Simulation summary

According to r2SCAN meta-GGA, ordered Hf$_{0.5}$Zr$_{0.5}$Mo$_2$N$_3$ (P312) (biaxial ε$_∥$ = -1%, (0001) plane) has a density of states within about 0.4 eV of the Fermi level of 0.295 states/eV per atom, an energy relative to the unstrained cell of 4.163 meV/atom and a mean in-plane stress, positive in tension of -6.393 GPa.
According to WC, W3MoSi8 (C2/m) (at 10 GPa) has a density of states within about 0.4 eV of the Fermi level of 0.114 states/eV per atom.
Measurements on KCoF3 (P4/mmm) at ambient pressure find an ordered moment of 3.33 μB (powder, for Co, neutron diffraction). At the DFT-LDA level, KCoF3 (P4/mmm) (at 6 GPa) shows a density of states within about 0.4 eV of the Fermi level of 0.683 states/eV per atom and a largest spin moment on one atom of 2.466 μB.
At the rSCAN level, niobium molybdenum sulfide (NbMo$_3$S$_8$) (P$\bar{6}$m2) shows a density of states within about 0.4 eV of the Fermi level of 0.194 states/eV per atom.